C2H6N2O2 (P21/c): theory against experiment

### Volume
| source | value | notes |
|---|---|---|
| r2SCAN+rVV10 | 8.25 Å³/atom | calculated |
| lab | 8.68 Å³/atom | 110 K, diffraction |